Experiment gives unstrained Fe2AlB2 (Cmmm) a volume of 9.28 Å³/atom (diffraction).
Q: What does GGA-PBE give for Fe$_2$AlB$_2$ [Cmmm, #65] (-0.8% biaxial strain in the (001) plane)?
A: The volume is 9.1 Å³ per atom.